At the PBEsol level, LuMn2Sn2 (I4/mmm, tetragonal) (remark: not the ground state) shows a lattice constant a of 4.162 Å, a lattice constant c of 11.65 Å, a density of 8.598 g/cm³, a mean distance to the nearest neighbour of 2.721 Å, a shortest distance from Sn to its first shell of neighbours of 2.589 Å and a longest distance from Sn to its first shell of neighbours of 2.742 Å.

According to PBEsol, Mn3CuAl4 (Pmmm) (+2.4% biaxial strain in the (001) plane) has a lattice constant a of 2.918 Å, a lattice constant b of 4.276 Å, a lattice constant c of 8.255 Å, a density of 5.422 g/cm³, a mean distance to the nearest neighbour of 2.521 Å and a shortest distance from Cu to its first shell of neighbours of 2.549 Å.

According to r2SCAN, Ta5W4Ru (P4/mmm, tetragonal) has a lattice constant a of 3.206 Å, a lattice constant c of 16.14 Å, a density of 17.43 g/cm³ and a mean distance to the nearest neighbour of 2.778 Å.

According to r2SCAN, Sc4SnAsTe2 (P2/m, monoclinic) has a lattice constant a of 7.098 Å, a lattice constant b of 4.071 Å, a lattice constant c of 7.136 Å, a density of 5.360 g/cm³, a mean distance to the nearest neighbour of 2.833 Å and a β of the conventional cell of 109.2 °.

At the HSE06 level, 15R-ZnS shows a lattice constant a of 3.839 Å, a lattice constant c of 47.13 Å, a density of 4.035 g/cm³, a mean distance to the nearest neighbour of 2.352 Å, a shortest distance from Zn to its first shell of neighbours of 2.350 Å and a longest distance from Zn to its first shell of neighbours of 2.357 Å. In experiments on ZnS (R3m), a = 3.82, c = 46.8 Å (15R, hexagonal axes). In experiments on ZnS (hexagonal, P63mc), the density is 4.087 g/cm³ (298 K).

According to PBEsol, MnFe (Cmmm, orthorhombic) (-2.4% isotropic strain within the (010) plane) (remark: doubtful) has a lattice constant a of 3.385 Å, a lattice constant b of 10.61 Å, a lattice constant c of 3.389 Å, a density of 9.066 g/cm³, a mean distance to the nearest neighbour of 2.395 Å and a shortest distance from Mn to its first shell of neighbours of 2.395 Å.

At the r2SCAN level, In2TeS (Ima2) (-1.2% biaxial strain in the (001) plane) shows a lattice constant a of 6.769 Å, a lattice constant b of 8.278 Å, a lattice constant c of 8.418 Å, a density of 5.482 g/cm³, a mean distance to the nearest neighbour of 2.797 Å and a shortest distance from In to its first shell of neighbours of 2.490 Å.

At the r2SCAN level, Rh3Pb2S2 (R-3m) (+1.6% biaxial strain in the (0001) plane) shows a lattice constant a of 5.841 Å, a lattice constant c of 13.76 Å, a density of 9.649 g/cm³, a mean distance to the nearest neighbour of 2.477 Å, a shortest distance from Rh to its first shell of neighbours of 2.315 Å and a longest distance from Rh to its first shell of neighbours of 2.315 Å. In the lab, unstrained Rh3Pb2S2 (R-3m) shows a = 5.696 Å (293 K, X-ray diffraction). In the lab, unstrained Rh3Pb2S2 (rhodplumsite, R-3m) shows a density of 9.74 g/cm³.

According to r2SCAN, 1T-PdSe2 (P-3m1) (-1% uniaxial strain along [1-100]) has a lattice constant a of 3.734 Å, a lattice constant c of 5.057 Å, a density of 7.143 g/cm³, a mean distance to the nearest neighbour of 2.520 Å, a shortest distance from Se to its first shell of neighbours of 2.520 Å and a longest distance from Se to its first shell of neighbours of 2.527 Å. In the lab, unstrained PdSe2 (distorted pyrite-type orthorhombic, Pbca) shows a density of 6.77 g/cm³.

According to r2SCAN+D3(BJ), Hf5Se9Te (P3m1, trigonal) (-2% isotropic strain within the (0001) plane) has a lattice constant a of 3.687 Å, a lattice constant c of 31.61 Å, a density of 7.722 g/cm³, a mean distance to the nearest neighbour of 2.660 Å, a shortest distance from Hf to its first shell of neighbours of 2.624 Å and a longest distance from Hf to its first shell of neighbours of 2.857 Å.

At the r2SCAN+D3(BJ) level, NbMoSe4 (R3m, rhombohedral) (at p = 8 GPa) shows a lattice constant a of 3.305 Å, a lattice constant c of 71.33 Å, a density of 7.453 g/cm³, a mean distance to the nearest neighbour of 2.527 Å, a shortest distance from Se to its first shell of neighbours of 2.506 Å and a longest distance from Se to its first shell of neighbours of 2.550 Å.

According to r2SCAN+D3(BJ), Nb3TeI7 (P3m1, trigonal) (-0.8% [11-20] uniaxial strain) has a lattice constant a of 7.663 Å, a lattice constant c of 6.957 Å, a density of 6.107 g/cm³, a mean distance to the nearest neighbour of 2.804 Å, a shortest distance from Nb to its first shell of neighbours of 2.706 Å and a longest distance from Nb to its first shell of neighbours of 3.059 Å.

At the r2SCAN level, RuO2 (P42/mnm, tetragonal) (-2% isotropic strain within the (001) plane) shows a lattice constant a of 4.394 Å, a lattice constant c of 3.157 Å, a density of 7.250 g/cm³, a mean distance to the nearest neighbour of 1.910 Å, a shortest distance from O to its first shell of neighbours of 1.910 Å and a longest distance from O to its first shell of neighbours of 1.981 Å. In the lab, unstrained RuO2 (P42/mnm) shows a = 4.5, c = 3.107 Å and a density of 7.2 g/cm³ (293 K).

According to HSE06+D3, ZrTeSe4 (C2/m, monoclinic) (-3% isotropic strain within the (100) plane) has a lattice constant a of 14.30 Å, a lattice constant b of 3.723 Å, a lattice constant c of 6.577 Å, a density of 5.704 g/cm³, a mean distance to the nearest neighbour of 2.684 Å and a shortest distance from Te to its first shell of neighbours of 2.728 Å.

At the r2SCAN level, TaRu8 (I4/mmm, tetragonal) (+0.5% [001] uniaxial strain) shows a lattice constant a of 8.140 Å, a lattice constant c of 3.834 Å, a density of 12.94 g/cm³, a mean distance to the nearest neighbour of 2.644 Å, a shortest distance from Ta to its first shell of neighbours of 2.747 Å and a longest distance from Ta to its first shell of neighbours of 2.761 Å.

According to r2SCAN, URe2 (Cmcm) (+3% biaxial strain in the (001) plane) has a lattice constant a of 6.016 Å, a lattice constant b of 9.166 Å, a lattice constant c of 7.975 Å, a density of 18.44 g/cm³, a mean distance to the nearest neighbour of 2.606 Å and a shortest distance from U to its first shell of neighbours of 2.634 Å. Experiment gives URe2 (Cmcm) a = 5.6, b = 9.18, c = 8.46 Å (diffraction, on the paper's own axes).

According to r2SCAN, WAg (Pm-3m, cubic) (at p = 12 GPa) has a lattice constant a of 3.146 Å, a density of 15.56 g/cm³, a mean distance to the nearest neighbour of 2.725 Å, a shortest distance from W to its first shell of neighbours of 2.725 Å, a longest distance from W to its first shell of neighbours of 2.725 Å and a change in volume of -4.773 %.

At the PBEsol level, FeIr3 (Cmcm, orthorhombic) shows a lattice constant a of 5.379 Å, a lattice constant b of 9.306 Å, a lattice constant c of 4.278 Å, a density of 19.62 g/cm³ and a mean distance to the nearest neighbour of 2.625 Å. As measured, FeIr3 (chengdeite, Pm-3m) has a density of 19.3 g/cm³ (X-ray density).

At the r2SCAN level, InGaS2Se (Cm) shows a lattice constant a of 13.08 Å, a lattice constant b of 3.824 Å, a lattice constant c of 5.555 Å, a density of 4.323 g/cm³, a mean distance to the nearest neighbour of 2.364 Å and a β of the conventional cell of 115.1 °.

According to r2SCAN, Hf3CdHg2Ga6 (C2/m, monoclinic) (at p = 12 GPa) has a lattice constant a of 9.719 Å, a lattice constant b of 5.827 Å, a lattice constant c of 7.000 Å, a density of 12.31 g/cm³, a mean distance to the nearest neighbour of 2.821 Å and a shortest distance from Hg to its first shell of neighbours of 2.830 Å.

According to HSE06, CsRbK2Ca4Sb4 (I4mm, tetragonal) has a lattice constant a of 7.618 Å, a lattice constant c of 17.00 Å, a density of 3.178 g/cm³ and a mean distance to the nearest neighbour of 3.347 Å.

According to PBEsol, ZnIrF6 (P-31c) has a lattice constant a of 4.950 Å, a lattice constant c of 9.288 Å, a density of 6.262 g/cm³ and a mean distance to the nearest neighbour of 1.954 Å.

According to r2SCAN, LuCu2Si (Cmcm) (-1% biaxial strain in the (100) plane) has a lattice constant a of 3.968 Å, a lattice constant b of 9.691 Å, a lattice constant c of 6.366 Å, a density of 8.958 g/cm³, a mean distance to the nearest neighbour of 2.534 Å and a shortest distance from Lu to its first shell of neighbours of 2.786 Å.

At the r2SCAN level, PdAuBi2 (P-3m1, trigonal) (at p = 2 GPa) shows a lattice constant a of 4.419 Å, a lattice constant c of 5.609 Å, a density of 12.62 g/cm³, a mean distance to the nearest neighbour of 2.829 Å and a mean distance from the Bi site to its 6 nearest neighbours of 2.914 Å.

According to r2SCAN+D3(BJ), C16H6Cl2N4 (P21/c, monoclinic) (at p = 4 GPa) has a lattice constant a of 3.413 Å, a lattice constant b of 18.24 Å, a lattice constant c of 8.814 Å, a density of 2.045 g/cm³, a mean distance to the nearest neighbour of 1.250 Å and a shortest distance from H to its first shell of neighbours of 1.078 Å.

According to PBEsol, MnRhNiAl (Pmmm, orthorhombic) has a lattice constant a of 3.156 Å, a lattice constant b of 3.952 Å, a lattice constant c of 4.047 Å, a density of 8.011 g/cm³ and a mean distance to the nearest neighbour of 2.529 Å.

According to PBEsol, FeCo7 (Fm-3m, cubic) has a lattice constant a of 6.949 Å, a density of 9.271 g/cm³, a mean distance to the nearest neighbour of 2.457 Å, a shortest distance from Fe to its first shell of neighbours of 2.457 Å and a longest distance from Fe to its first shell of neighbours of 2.457 Å.

According to r2SCAN, Ca2Pd3AgGa4 (P-4m2, tetragonal) (-0.5% isotropic strain within the (001) plane) has a lattice constant a of 4.170 Å, a lattice constant c of 10.98 Å, a density of 6.837 g/cm³, a mean distance to the nearest neighbour of 2.662 Å, a shortest distance from Ga to its first shell of neighbours of 2.498 Å and a longest distance from Ga to its first shell of neighbours of 2.577 Å.

According to HSE06, Ga4AlInN6 (R3, rhombohedral) (+2% isotropic strain within the (11-20) plane) has a lattice constant a of 5.660 Å, a lattice constant c of 16.00 Å, a density of 5.758 g/cm³, a mean distance to the nearest neighbour of 1.950 Å, a shortest distance from Ga to its first shell of neighbours of 1.947 Å and a longest distance from Ga to its first shell of neighbours of 2.018 Å.

According to HSE06, stannite Ag2ZnSnS4 has a lattice constant a of 5.510 Å, a lattice constant c of 12.21 Å, a density of 4.728 g/cm³, a mean distance to the nearest neighbour of 2.425 Å, a shortest distance from Sn to its first shell of neighbours of 2.414 Å and a longest distance from Sn to its first shell of neighbours of 2.414 Å. Experiment gives Ag2ZnSnS4 (I-42m) a = 5.786, c = 10.829 Å (pirquitasite, stannite type). Experiment gives Ag2ZnSnS4 (pirquitasite, I-4) a density of 4.822 g/cm³ (X-ray density, natural mineral).

According to PBEsol, MnFeHfSi2 (I-4m2, tetragonal) has a lattice constant a of 3.695 Å, a lattice constant c of 9.931 Å, a density of 8.463 g/cm³ and a mean distance to the nearest neighbour of 2.391 Å.

According to r2SCAN, TiSi (Cmmm, orthorhombic) has a lattice constant a of 3.636 Å, a lattice constant b of 4.179 Å, a lattice constant c of 3.798 Å, a density of 4.370 g/cm³ and a mean distance to the nearest neighbour of 2.629 Å. As measured, TiSi (orthorhombic, Pnma) has a density of 4.34 g/cm³ (printed as specific gravity).